Calculations on SnInPt (space group F-43m, no. 216) with WC yield an electronic density of states near the Fermi level (within about 0.2 eV) of 0.314 states/eV per atom and an average vF of 10.53 10⁵ m/s. With PBE, we obtain for NiCeSi2 (space group Cmcm, no. 63) (ε_biax = -2% in the (001) plane) an electronic density of states near the Fermi level (within about 0.2 eV) of 1.087 states/eV per atom, an elastic strain energy of 10.79 meV atom⁻¹ and an avg. in-plane stress (+ = tension) of -5.282 GPa. With r2SCAN, we obtain for In2CuCo (space group P4/mmm, no. 123) (remark: not the ground state) an electronic density of states near the Fermi level (within about 0.2 eV) of 0.343 states/eV per atom, an average vF of 6.473 10⁵ m/s, a spin polarization near the Fermi level of -27.69 % and a largest local spin magnetic moment μ_spin of 0.947 μB. With PBE, we obtain for WTiCP (space group P-6m2, no. 187) (uniaxial ε_[0001] = +1%, ε⊥ = 0) an electronic density of states near the Fermi level (within about 0.2 eV) of 0.417 states/eV per atom, an elastic strain energy of 1.402 meV atom⁻¹ and a uniaxial normal stress (compression negative) of 3.693 GPa. Calculations on MgCu2 (space group Fd-3m) (-2.25% biaxial strain in the (111) plane) with revPBE yield an electronic density of states near the Fermi level (within about 0.2 eV) of 0.404 states/eV per atom. Calculations on SnNiAg2 (space group Pm, no. 6) with PBEsol yield an electronic density of states near the Fermi level (within about 0.2 eV) of 0.438 states/eV per atom. Calculations on NbZrCN (space group R3m, no. 160) with PBE yield an electronic density of states near the Fermi level (within about 0.2 eV) of 0.328 states/eV per atom and an average vF of 6.732 10⁵ m/s. Calculations on CsCl-type PdMg with r2SCAN yield an electronic density of states near the Fermi level (within about 0.2 eV) of 0.410 states/eV per atom. Calculations on In4N3As (space group Pmm2, no. 25) with r²SCAN+D3(BJ) yield an electronic density of states near the Fermi level (within about 0.2 eV) of 0.083 states/eV per atom. With PBEsol, we obtain for TlAgLu2 (space group Fm-3m, no. 225) (external pressure of 1.5 GPa) an electronic density of states near the Fermi level (within about 0.2 eV) of 0.687 states/eV per atom and an average vF of 3.027 10⁵ m/s. Calculations on TaTiS3Te (space group P3m1) (on the lattice of TaMoS3Te) with PBEsol yield an electronic density of states near the Fermi level (within about 0.2 eV) of 0.693 states/eV per atom. With PBE, we obtain for NbHf2 (space group P-3m1, no. 164) an electronic density of states near the Fermi level (within about 0.2 eV) of 0.972 states/eV per atom. Calculations on VFeSr2O6 (space group P4/mmm, no. 123) with PW91 yield an electronic density of states near the Fermi level (within about 0.2 eV) of 0.270 states/eV per atom, a spin polarization near the Fermi level of -32.99 % and a largest local spin magnetic moment μ_spin of 2.646 μB. With PW91, we obtain for fluorite-type CoSi2 (space group Fm-3m) (+2.4% biaxial strain in the (001) plane, other dimensions held) an electronic density of states near the Fermi level (within about 0.2 eV) of 0.376 states/eV per atom, an average vF of 6.987 10⁵ m/s and an elastic strain energy of 16.00 meV atom⁻¹. Calculations on CuPtCo (space group P3m1, no. 156) (ε_biax = +1.5% in the (0001) plane) with PBEsol yield an electronic density of states near the Fermi level (within about 0.2 eV) of 1.020 states/eV per atom, an average vF of 3.389 10⁵ m/s, a spin polarization near the Fermi level of -62.52 % and a largest local spin magnetic moment μ_spin of 1.815 μB. With r2SCAN, we obtain for Sr2HfNbO6 (space group I4/m) an electronic density of states near the Fermi level (within about 0.2 eV) of 0.263 states/eV per atom. With PBEsol, we obtain for Ni2La3B2N3 (space group I4/mmm, no. 139) (ε_biax = +2.4% in the (001) plane) an electronic density of states near the Fermi level (within about 0.2 eV) of 0.337 states/eV per atom, an elastic strain energy of 11.61 meV atom⁻¹ and an avg. in-plane stress (+ = tension) of 5.589 GPa. Calculations on Ti3LiS6 (space group P-3m1, no. 164) (ε_biax = +3% in the (0001) plane) with GFN1-xTB (tight binding) (remark: doubtful: it relaxed to a cell whose proportions differ from the given one's by over 8%) yield an electronic density of states near the Fermi level (within about 0.2 eV) of 1.216 states/eV per atom, an elastic strain energy of 10.57 meV atom⁻¹ and an avg. in-plane stress (+ = tension) of 3.227 GPa. With r2SCAN, we obtain for SnPbAg2S4 (space group C2/m, no. 12) (same cell size and shape as Ag2PbGeS4) an electronic density of states near the Fermi level (within about 0.2 eV) of 0.199 states/eV per atom. Calculations on ZrMoN2 (space group P-6m2) (+1% biaxial strain in the (0001) plane) with PBE yield an electronic density of states near the Fermi level (within about 0.2 eV) of 0.263 states/eV per atom, an average vF of 2.264 10⁵ m/s, an elastic strain energy of 3.759 meV atom⁻¹ and an avg. in-plane stress (+ = tension) of 5.357 GPa. Calculations on Sr2TiRuO6 (space group I4/m) with PBE (remark: doubtful) yield an electronic density of states near the Fermi level (within about 0.2 eV) of 0.248 states/eV per atom. With r2SCAN, we obtain for GeSiCSn (space group P3m1, no. 156) an electronic density of states near the Fermi level (within about 0.2 eV) of 0.045 states/eV per atom. Calculations on TaSi3C4 (space group Cm, no. 8) (ε_biax = +1% in the (100) plane) with AM05 yield an electronic density of states near the Fermi level (within about 0.2 eV) of 0.202 states/eV per atom. Calculations on L12 PtFe3 (uniaxial ε_[001] = +2%, ε⊥ = 0) with PBEsol yield an electronic density of states near the Fermi level (within about 0.2 eV) of 1.122 states/eV per atom, a spin polarization near the Fermi level of -47.69 %, a largest local spin magnetic moment μ_spin of 2.616 μB, an elastic strain energy of 2.687 meV atom⁻¹ and a uniaxial normal stress (compression negative) of 3.247 GPa. Experimentally, unstrained PtFe3 (Pm-3m) has an ordered moment of 2.7 μB (for Fe). With r2SCAN, we obtain for MnP-type nickel monosilicide (space group Pnma, no. 62) (uniaxial ε_[001] = +2.4%, ε⊥ = 0) an electronic density of states near the Fermi level (within about 0.2 eV) of 0.283 states/eV per atom, an elastic strain energy of 5.058 meV atom⁻¹ and a uniaxial normal stress (compression negative) of 5.452 GPa. Calculations on SnCuO2 (space group P4mm, no. 99) with LDA (remark: doubtful) yield an electronic density of states near the Fermi level (within about 0.2 eV) of 0.371 states/eV per atom. Calculations on SnLuPBr (space group R3m, no. 160) (+1.5% uniaxial strain parallel to [0001]) with rVV10 yield an electronic density of states near the Fermi level (within about 0.2 eV) of 0.601 states/eV per atom, an average vF of 2.346 10⁵ m/s, an elastic strain energy of 0.620 meV atom⁻¹ and a uniaxial normal stress (compression negative) of 0.458 GPa. Calculations on Ti3FeSi4 (space group R3) (on the lattice of Mn3FeSi4) with optB88-vdW yield an electronic density of states near the Fermi level (within about 0.2 eV) of 0.613 states/eV per atom. With PBE, we obtain for Cd2Na (space group Fd-3m, no. 227) (remark: doubtful) an electronic density of states near the Fermi level (within about 0.2 eV) of 0.351 states/eV per atom. Calculations on fluorite-type CuAl2 (space group Fm-3m, no. 225) with PBE+D3 yield an electronic density of states near the Fermi level (within about 0.2 eV) of 0.280 states/eV per atom and an average vF of 11.50 10⁵ m/s. Calculations on WVC2 (space group R-3m, no. 166) (same cell size and shape as TaWC2) with vdW-DF-C09 yield an electronic density of states near the Fermi level (within about 0.2 eV) of 0.609 states/eV per atom and an average vF of 5.003 10⁵ m/s. Calculations on AuO2F6 (space group P-1, no. 2) (-1% uniaxial strain parallel to [100]) with rev-vdW-DF2 (remark: doubtful: the average over energy may be far from the value at the Fermi level itself, and can even change the other way) yield an electronic density of states near the Fermi level (within about 0.2 eV) of 0.983 states/eV per atom.